YTh3P8 (space group Pm) was studied in r2SCAN, where its unit-cell parameter a equals 7.057 Å, its lattice parameter b equals 3.815 Å and its c lattice constant equals 9.522 Å.
A nanosheet of rhombohedral bismuth iodide (3 layers) was studied in PBEsol+D3(BJ), where its electron affinity (EA) equals 4.04 eV.
Within PBEsol, the (11-20) surface of lanthanum yttrium oxide (LaYO3) (space group P3m1) (5.7 Å film) is found to have an E_vac − E_VBM of 3.89 eV.
BiSbSe3 (space group R3m) was studied in HSE06 (remark: doubtful: the step to a band edge, which was taken from another method's bands, may not hold here), where its calculated minimum direct band gap equals 0.219 eV.
Within PBEsol, the C_{P} defect (site 3 of 3) in tetragonal zinc phosphide (1 in 16) is found to have a unit-cell parameter a of 7.887 Å, a c lattice constant of 11.16 Å, an average distance from the dopant site to its 6 nearest neighbors of 2.111 Å and a relative change in volume per atom of -2.995 %.
The neutral v_{Sr} defect in Sr2TiTaO6 (space group P4/mmm) (30-atom cell) was studied in PBEsol, where its average outward relaxation of the first-neighbor shell around the defect equals 0.067 Å and its largest displacement magnitude among host-lattice atoms equals 0.107 Å.
Within PBEsol, a sheet of HfZrSn2Se8 (remark: doubtful) is found to have an electron work function of 5.81 eV.
Within MACE-MPA-0 (machine-learned potential), the (010) surface of orthorhombic platinum silicide (space group Pnma) (7.3 Å film) is found to have a γ_surf of 1.46 J m⁻².
Within LDA, the Br_{S} defect (site 1 of 4) in MoSSe (space group Cm) (12.5% Br) (remark: doubtful) is found to have a net spin magnetization integrated over the cell of 0.001 μB and a highest spin magnetic moment among all atomic sites of 0.000 μB.
Within PBE, the (11-20) surface of MgSiN2 (space group R-3m) (5.7 Å film) is found to have an E_vac − E_VBM of 4.84 eV.
BiGaO3 (space group R32) was studied in PBEsol, where its volume equals 12.9 A^3/atom.
BaSrTi2O6 (space group Fm-3m) was studied in SevenNet-l3i5+D3(BJ) (machine-learned potential) (remark: doubtful: the cell and its end members may not have kept one structure), where its enthalpy of mixing ΔH_mix from the I4/mcm end members SrTiO3 and BaTiO3 equals 7.623 meV per atom.
Within PBE0@PBE, the (11-20) surface of CuPt-ordered In0.5Ga0.5P (space group R3m) (4.0 Å film) is found to have an electron affinity (EA) of 3.01 eV.
A nanosheet of ordered GeTe0.25Se0.75 was studied in PBE0@PBE, where its calculated VBM–CBM gap equals 2.06 eV.
Within PBEsol, the (110) surface of B19 TiAu (space group Pmma) (4.9 Å film) is found to have a γ_surf of 1.67 J m⁻².
The (100) surface of zinc metastannate (ZnSnO3) (space group C2/m) (19.0 Å film) was studied in PBE, where its calculated minimum direct band gap equals 0.609 eV. Experiment gives bulk ZnSnO3 (R-3) a band gap of 3.7 eV (powder, optical absorption).